First-principles data

formula & symmetry & case & method & result & experimental value \\
\hline
In3AlN4 & Pm & +0.75% biaxial strain in the (100) plane & r²SCAN+D4 & mean electron effective mass 0.10 m_e & - \\
galena (lead monosulfide) & - & - & r²SCAN & volume 26.6 Å³/atom & volume 25.86 Å³/atom (120 K, diffraction) \\